Calculated properties

formula, method, result, observed
andradite (Ca3Fe2Si3O12), DFT (r2SCAN), C33 282 GPa; C44 81.6 GPa; C66 81.6 GPa, "C44 85 GPa (andradite, garnet, single crystal, 298 K, 96 mol% andradite)"
tetragonal platinum(II) sulfide, DFT (PBE), mean atomic volume 19.1 Å³ per atom, volume 18.36 Å³/atom (diffraction)